Computed values

AlO6Sc2Y (space group R3, No. 146) was studied in MACE-MPA-0 (machine-learned potential) (remark: without LO-TO splitting), where its top optical phonon equals 631 cm⁻¹.

Within PET-OMAD-S (machine-learned potential), AlN2Sc (space group P-3m1, No. 164) (+1.5% biaxial strain in (0001), no Poisson relaxation) (remark: without LO-TO splitting) is found to have a top optical phonon of 712 cm⁻¹.

Within GGA-PBEsol, tetragonal O2Zr ((001) biaxial strain, ε = +3.6%) (remark: without LO-TO splitting) is found to have a top optical phonon of 618 cm⁻¹. Experiment gives unstrained O2Zr (tetragonal, P42/nmc) a highest zone-centre phonon of 648 cm⁻¹ (powder, Raman spectroscopy).

hexagonal close-packed Ge was studied in PET-OMat-S (machine-learned potential) (remark: without LO-TO splitting), where its top optical phonon equals 111 cm⁻¹. Experiment gives Ge (P63/mmc) a highest zone-centre phonon of 299.4 cm⁻¹ (nanostructure, doped, polarised micro-Raman at room temperature).

Ge3Si (space group P3m1) (+1.8% shear strain between [1-100] and [0001]) was studied in GGA-PBEsol (remark: without LO-TO splitting), where its top optical phonon equals 391 cm⁻¹.

Ti (space group P6/mmm) (at 8 GPa) was studied in rev-vdW-DF2 (remark: without LO-TO splitting), where its top optical phonon equals 232 cm⁻¹.

An ultrathin sheet of MoTe2 was studied in GGA-PBEsol (remark: without LO-TO splitting), where its top optical phonon equals 296 cm⁻¹.

N2SiZn (space group R3m, No. 160) was studied in PET-MAD-S 1.6+D3(BJ) (machine-learned potential) (remark: without LO-TO splitting), where its top optical phonon equals 1024 cm⁻¹.